Computed values

At the an independent-particle absorption spectrum (r2SCAN, shifted to HSE06's gap) level, Al2SnO4 (space group Ama2) (gap: HSE06, wavelength: 589, thickness: 500) shows a calculated optical absorption edge minus bandgap of 0.05 eV, a refractive index at 589 nm of 1.89 and a birefringence Δn at 589 nm of 0.103. At the an independent-particle absorption spectrum (r2SCAN, shifted to HSE06's gap) level, InSe2 (space group C2/m, #12) shows a calculated optical absorption edge minus bandgap of 0.77 eV, a birefringence Δn at 589 nm of 0.481 and a refractive index at 589 nm of 3.79. At the an independent-particle absorption spectrum (r2SCAN, shifted to G0W0's gap) level, Mg3ZnTe4 (space group P-43m) shows a calculated optical absorption edge minus bandgap of 0.02 eV, a birefringence Δn at 589 nm of 0.000 and a refractive index at 589 nm of 2.37. At the an independent-particle absorption spectrum (r2SCAN+rVV10, shifted to HSE06's gap) level, LiZnGaSe3 (space group Cm) shows a calculated optical absorption edge minus bandgap of 0.20 eV, a birefringence Δn at 589 nm of 0.008 and a refractive index at 589 nm of 2.54. At the an independent-particle absorption spectrum (r2SCAN+rVV10, shifted to HSE06's gap) level, Ba2InSbTe5 (space group Pnma, #62) shows a calculated optical absorption edge minus bandgap of 0.34 eV, a birefringence Δn at 589 nm of 0.842 and a refractive index at 589 nm of 3.88. At the r2SCAN meta-GGA level, K3Sc(BO3)2 (space group P-3m1) (gap: own, wavelength: 589, thickness: 500) shows a calculated optical absorption edge minus bandgap of 1.24 eV, a calculated Kane parameter E_p for the transition across the lowest direct bandgap of 0.00 eV, a refractive index at 589 nm of 1.62 and a birefringence Δn at 589 nm of 0.045. At the an independent-particle absorption spectrum (r2SCAN+rVV10, shifted to HSE06's gap) level, CuGeAsS (space group Pca21, #29) shows a calculated optical absorption edge minus bandgap of 0.31 eV, a birefringence Δn at 589 nm of 0.552 and a refractive index at 589 nm of 4.38. At the an independent-particle absorption spectrum (r2SCAN, shifted to HSE06's gap) level, β-MgMoO4 (space group C2/m) shows a calculated optical absorption edge minus bandgap of 0.13 eV, a birefringence Δn at 589 nm of 0.034 and a refractive index at 589 nm of 1.95. As measured, MgMoO4 (C2/m) has a refractive index of 1.84 (powder, at 589 nm, greatest principal value, grain immersion in white light). At the r2SCAN+U level, bunsenite (nickelous oxide) shows a calculated optical absorption edge minus bandgap of 0.42 eV, a birefringence Δn at 589 nm of 0.000 and a refractive index at 589 nm of 2.43. Measurements on it find a size of the birefringence of 0.003 (at 590 nm, thin layer, single antiferromagnetic domain below Néel temperature, optic axis [111], approximate) and a refractive index of 2.37 (at 670.8 nm). At the an independent-particle absorption spectrum (r2SCAN, shifted to HSE06's gap) level, dolomite-type SrSn(BO3)2 shows a calculated optical absorption edge minus bandgap of 0.55 eV, a birefringence Δn at 589 nm of 0.069 and a refractive index at 589 nm of 1.72. At the an independent-particle absorption spectrum (r2SCAN+rVV10, shifted to HSE06's gap) level, Cu2ZnGeTe2S2 (space group P21212, #18) shows a calculated optical absorption edge minus bandgap of 0.16 eV, a birefringence Δn at 589 nm of 0.837 and a refractive index at 589 nm of 3.29. At the an independent-particle absorption spectrum (r2SCAN, shifted to HSE06's gap) level, hexagonal YGaO3 (space group P63cm, #185) shows a calculated optical absorption edge minus bandgap of 0.24 eV, a birefringence Δn at 589 nm of 0.007 and a refractive index at 589 nm of 1.94. According to an independent-particle absorption spectrum (r2SCAN+rVV10, shifted to G0W0's gap), ordered Mg0.2Zn0.8Te (space group I-4, #82) has a calculated optical absorption edge minus bandgap of 0.03 eV, a birefringence Δn at 589 nm of 0.000 and a refractive index at 589 nm of 2.75. At the an independent-particle absorption spectrum (r2SCAN, shifted to HSE06's gap) level, CdGa9Sb9Se (space group R3m, #160) shows a calculated optical absorption edge minus bandgap of 0.32 eV, a birefringence Δn at 589 nm of 0.079 and a refractive index at 589 nm of 4.54. At the an independent-particle absorption spectrum (r2SCAN, shifted to HSE06's gap) level, CuPt-ordered Ga0.5Al0.5As (gap: HSE06, wavelength: 193, thickness: 500) shows a calculated optical absorption edge minus bandgap of 0.06 eV, a refractive index at 193 nm of 1.96 and a birefringence Δn at 193 nm of 0.047. At the an independent-particle absorption spectrum (r2SCAN+rVV10, shifted to HSE06's gap) level, Ca3AlAs3 (space group Pnma, #62) shows a calculated optical absorption edge minus bandgap of 0.55 eV, a birefringence Δn at 589 nm of 0.016 and a refractive index at 589 nm of 3.40.